DFT results

r²SCAN+rVV10 run on Ba2GaGeN [P2_1/m, monoclinic], calculated at 600 K finished: κ_lat = 1.4 W/(m·K), lattice thermal conductivity without isotope scattering = 1.4 W/(m·K), lattice thermal conductivity κ_L for 100 nm grains = 1.1 W/(m·K), lattice thermal diffusivity α_L = 0.91 mm²/s, constant-volume heat capacity = 1.53 MJ/(m³ K), heat-capacity-weighted mean anharmonic linewidth relative to frequency (%) = 5.1
r²SCAN+rVV10 and r²SCAN run on Sb6O5F8 [P1, triclinic] (remark: signs depend on the cell's orientation) finished: piezo constant e11 = -1.00 C m⁻², piezo constant e12 = -0.33 C m⁻², piezo constant e13 = -0.30 C m⁻², piezo constant e14 = -0.15 C m⁻², piezo constant e15 = -0.52 C m⁻², piezo constant e16 = -0.01 C m⁻²
r²SCAN run on barium indium oxide (BaIn2O4) [Pnma, orthorhombic], calculated at 300 K finished: wavenumber below which modes carry 50% of the heat in a polycrystal with 100 nm grains = 84 cm^-1, wavenumber below which modes carry 90% of the heat in a polycrystal with 100 nm grains = 167 cm^-1
r²SCAN with spin–orbit coupling run on titanium tin oxide (TiSnO4) [Cm, monoclinic], electron carriers finished: thermopower at 900 K for a doping level of 1e+18 cm⁻³ = -702 uV/K, thermopower at 900 K for a doping level of 1e+19 cm⁻³ = -504 uV/K, thermopower at 900 K for a doping level of 1e+20 cm⁻³ = -309 uV/K, thermopower at 900 K for a doping level of 1e+21 cm⁻³ = -133 uV/K
r²SCAN run on brownmillerite barium indate finished: rms vibrational amplitude of O in the a direction at 298 K = 0.097 angstrom, rms displacement of O along the b axis at 298 K = 0.101 angstrom, O c-axis RMS displacement at 298 K = 0.108 angstrom
r²SCAN+rVV10 and r²SCAN run on SiAs4Se8 [F-43m, cubic] finished: maximum thickness-shear electromechanical coupling coefficient k² = 3.0 %, maximum e_31,f = 0.36 C m⁻², energy-harvesting figure of merit FOM_max = 0.5 GPa
r²SCAN with spin–orbit coupling run on DySb [Fm-3m], electrons (remark: The undoped crystal's own electrons and holes change the coefficient by 10 μV/K or more up to 10²⁰ per cm³ at 300 K, up to 10²¹ at 600 K and up to 10²¹ at 900 K, and the second set's often at heavier doping and lower temperature too. Those values hang on the overlap, and on giving electrons and holes the same relaxation time. r2SCAN can close a real gap. In the DFT code and without spin-orbit coupling, HSE06 gives these bands no gap) finished: thermopower at 900 K for a doping level of 1e+18 cm⁻³ = -18 uV/K, thermopower at 900 K for a doping level of 1e+19 cm⁻³ = -18 uV/K, thermopower at 900 K for a doping level of 1e+20 cm⁻³ = -20 uV/K, thermopower at 900 K for a doping level of 1e+21 cm⁻³ = -28 uV/K
r²SCAN run on Ga5P3Se2S [Pmm2, orthorhombic], calculated at 300 K finished: wavenumber below which modes carry 50% of the heat in a polycrystal with 100 nm grains = 72 cm^-1, wavenumber below which modes carry 90% of the heat in a polycrystal with 100 nm grains = 146 cm^-1
r²SCAN+U run on strontium nickel platinum oxide (Sr3NiPtO6) [R-3c, rhombohedral], calculated at 300 K finished: cubic anharmonicity of the forces at classical thermal amplitudes as a percentage of the harmonic term = 15, percentage contribution of four-phonon processes to the scattering of heat-carrying phonons = 7, 100 × κ_C/(κ_P + κ_C) = 16
r²SCAN run on sodium zinc oxide (Na2ZnO2) [P2_1/c, monoclinic] finished: rms vibrational amplitude of O in the a direction at 298 K = 0.103 angstrom, rms displacement of O along the b axis at 298 K = 0.095 angstrom, O c-axis RMS displacement at 298 K = 0.098 angstrom
r²SCAN+U run on LiV2O5 [Pmn21] (remark: without LO-TO splitting) finished: maximum zone-center phonon frequency (no LO-TO splitting) = 1027 cm^-1 [experiment: LiV2O5 (orthorhombic layered, Pnma): highest zone-centre phonon = 989 cm⁻¹ (single crystal, polarized micro-Raman)]
PBEsol with spin–orbit coupling run on ScPdPt2 intermetallic [P4/mmm, tetragonal] finished: λ = 0.30, percentage of the electron-phonon coupling constant λ from the three lowest branches = 41 %, T_c = 0.00 K, anisotropic superconducting transition temperature = 0.00 K, phonon-enhanced Sommerfeld coefficient = 10 mJ/(K² mol of formula units), density of states at the Fermi level for both spins = 0.84 per eV per atom
r²SCAN+rVV10 run on tin selenide (Sn5Se7) [C2/m, monoclinic] finished: mean atomic volume = 26.7 Å3/atom
r²SCAN+U run on FeInTeO6 [P4_2nm, tetragonal] finished: O c-axis RMS displacement at 298 K = 0.066 angstrom, √⟨u_⊥c²⟩ of O at 298 K = 0.081 angstrom
HSE06 with spin–orbit coupling run on calcium gallium antimonide (Ca5Ga2Sb6) [Pbam, orthorhombic] finished: a-axis electrical conductivity per relaxation time σ/τ of the undoped material at 300 K = 0.0024 ×10¹⁸ per Ω m s, a-axis electrical conductivity per relaxation time σ/τ of the undoped material at 600 K = 0.098 ×10¹⁸ per Ω m s, a-axis electrical conductivity per relaxation time σ/τ of the undoped material at 900 K = 0.38 ×10¹⁸ per Ω m s, undoped electrical conductivity over relaxation time along the b axis at 300 K = 0.0059 ×10¹⁸ per Ω m s, undoped electrical conductivity over relaxation time along the b axis at 600 K = 0.28 ×10¹⁸ per Ω m s, undoped electrical conductivity over relaxation time along the b axis at 900 K = 1.1 ×10¹⁸ per Ω m s
r²SCAN run on MgB9N [R-3m, rhombohedral] finished: dω_max/dP = 8.0 cm-1/GPa, γ_i of the highest-frequency mode = 1.43, lowest Grüneisen parameter among modes from 50 cm-1 upward = -0.15, incompressibility = 215 GPa
r²SCAN run on SrMg3(CO3)4 [R32, rhombohedral] (remark: signs depend on the cell's orientation) finished: piezoelectric charge coefficient d11 = 6.8 pC/N, piezoelectric charge coefficient d14 = -12.9 pC/N
r²SCAN run on Al4SiO8 [C2/m, monoclinic] finished: average vibrational frequency of the aluminum atoms = 461 cm^-1, average vibrational frequency of the silicon atoms = 483 cm^-1, average vibrational frequency of the oxygen atoms = 546 cm^-1
r²SCAN+rVV10 run on Ba2SrBi2 [P-3m1], at 600 K finished: wavenumber below which modes carry 50% of the heat in a polycrystal with 100 nm grains = 29 cm^-1, wavenumber below which modes carry 90% of the heat in a polycrystal with 100 nm grains = 74 cm^-1
r²SCAN+rVV10 run on CsRbTeSe [P3m1, trigonal] finished: average vibrational frequency of the cesium atoms = 54 cm^-1, average vibrational frequency of the rubidium atoms = 73 cm^-1, average vibrational frequency of the tellurium atoms = 76 cm^-1, average vibrational frequency of the selenium atoms = 100 cm^-1
r²SCAN+U run on Y2MnCrO6 [P21/c], at 300 K finished: lattice thermal conductivity (κ_l) along [100] = 7.2 W/(m·K), phonon thermal conductivity along b = 7.8 W/(m·K), κ_L along c = 7.5 W/(m·K)
r²SCAN+rVV10 run on sodium indium bromide (NaInBr4) [P2_12_12_1, orthorhombic] finished: root-mean-square displacement of Na along one axis at 0 K = 0.089 angstrom, root-mean-square displacement of In along one axis at 0 K = 0.047 angstrom, root-mean-square displacement of Br along one axis at 0 K = 0.058 angstrom
PBEsol+U run on barium europium platinum oxide (BaEu2PtO5) [P-4b2, tetragonal] finished: maximum thickness-shear electromechanical coupling coefficient k² = 0.0 %, maximum e_31,f = 0.00 C m⁻², energy-harvesting figure of merit FOM_max = 0 GPa
r²SCAN with spin–orbit coupling run on potassium bismuth selenide (KBiSe2) [R-3m, rhombohedral], electron carriers (remark: The undoped crystal's own electrons and holes change the coefficient by 10 μV/K or more up to 10¹⁸ per cm³ at 900 K, and the second set's often at heavier doping and lower temperature too. Those values hang on the gap, and on giving electrons and holes the same relaxation time. r2SCAN usually makes a gap too narrow. HSE06 gives these bands a gap of 1.17 eV) finished: thermopower at 600 K for a doping level of 1e+18 cm⁻³ = -464 uV/K, thermopower at 600 K for a doping level of 1e+19 cm⁻³ = -271 uV/K, thermopower at 600 K for a doping level of 1e+20 cm⁻³ = -113 uV/K